Simulation summary

FeRh3 in Pm-3m, (221) surface | r²SCAN | workfunction: 4.63 eV
(110)-oriented B33 ZrPt surface | r²SCAN | specific surface energy: 1.92 J m⁻²
CaAlSnN3 in Pmn2_1 | HSE06 | theoretical band gap: 2.85 eV
Li4Co5Ge3O16 in P2, neutral oxygen vacancy, O-rich | r²SCAN+U | ΔE_f: 2.70 eV
RbPb2Br5 in I4/mcm | HSE06 | theoretical lowest direct bandgap: 3.96 eV | theoretical energy gap including spin-orbit interaction: 3.22 eV [lab value: optical gap 3.36 eV (tetragonal (NH4)Pb2Br5 type, powder, 300 K, diffuse reflectance UV-Vis)]
HfNbO4 in C2/m | r²SCAN | average volume per atom: 12.2 Å3/atom
CaZr2N3 in I4/mmm | PBEsol | B_0: 215 GPa
KLaBiScO6 in Pc | r²SCAN | density: 6.31 g/cm³ | energy relative to competing phases: 14 meV atom⁻¹ | cohesion energy: 5.36 eV per atom